First-principles data

compound	symmetry	theory	computed E$_g$ [eV]	lab value
La1 Rb1 S2	#166	PBEsol	2.51	La1 Rb1 S2 (R-3m): band gap = 3.84 eV (doped, band edge in photoluminescence excitation)